DFT (r2SCAN) gives SmIr₂Ge₂ (space group P4/nmm) a formation energy of -0.86 eV atom⁻¹.

r2SCAN+rVV10 gives PrPd₇B (space group P4/nmm) a formation energy of -0.47 eV atom⁻¹.

DFT (r2SCAN) predicts that Be₅As₂Se₂ (space group P4̄m2) has a formation energy of -0.51 eV atom⁻¹.

DFT (r2SCAN) predicts that iron phosphate (space group Pna2₁) has a formation energy of -2.08 eV atom⁻¹. As measured, FePO4 (heterosite, Pnma) has a formation enthalpy of -299.6 kcal/mol.

DFT-PBE gives ZrCrSi (space group P4/nmm) a formation energy of -0.60 eV atom⁻¹.

DFT (r2SCAN) gives SrEuS₂ (space group R3̄m) a formation energy of -2.45 eV atom⁻¹.

DFT (r2SCAN) gives Pt₅CuGa₂ (space group I4/mmm) a formation energy of -0.48 eV atom⁻¹.

DFT-PBE gives CsTaO3 (space group C2/m) a formation energy of -2.60 eV atom⁻¹.

DFT (r2SCAN) predicts that Ti3AlH (space group Pm-3m) has a formation energy of -0.41 eV atom⁻¹.

r2SCAN+rVV10 predicts that CsCl (space group P-6m2) has a formation energy of -2.29 eV atom⁻¹. Experiment gives CsCl (Pm-3m) a formation enthalpy of -442.9 kJ/mol (compiled standard enthalpy).

HSEsol predicts that cesium germanium chloride (space group Ama2) has a formation energy of -1.43 eV atom⁻¹.

DFT (r2SCAN) predicts that CsBaBiWO₆ (space group F4̄3m) has a formation energy of -2.23 eV atom⁻¹.

DFT (r2SCAN) predicts that inverse perovskite Ce₃InN has a formation energy of -1.00 eV atom⁻¹.

r2SCAN+rVV10 gives BaInS₂Cl (space group C222₁) a formation energy of -1.78 eV atom⁻¹.

DFT (r2SCAN) gives CoPdAs (space group P4/nmm) a formation energy of -0.28 eV atom⁻¹.

DFT (r2SCAN) predicts that NaLaS₄ (space group I422) has a formation energy of -1.40 eV atom⁻¹.

DFT (r2SCAN) predicts that La₃Sn₄ (space group Cmcm) has a formation energy of -0.86 eV atom⁻¹.

DFT (r2SCAN) gives BaSn₂As₂ (space group P6₃/mmc) (non-spin-polarized) a formation energy of -0.62 eV atom⁻¹.

hybrid DFT (HSE06) gives LiMgBN₂ (space group I4̄m2) a formation energy of -0.97 eV atom⁻¹.

DFT-PBE predicts that Sc₃Ti₂Ge₃ (space group P6₃/mcm) has a formation energy of -0.78 eV atom⁻¹.

DFT (r2SCAN) predicts that CeZr₃NbN₅ (space group R3m) has a formation energy of -1.75 eV atom⁻¹.

DFT (r2SCAN) gives LaPt₂SnSi (space group P4/nmm) a formation energy of -1.09 eV atom⁻¹.

r2SCAN+rVV10 gives Ba₃CeTe₇ (space group Imm2) a formation energy of -1.53 eV atom⁻¹.

DFT (r2SCAN) gives U₅Si₂PO (space group Cmcm) a formation energy of -1.01 eV atom⁻¹.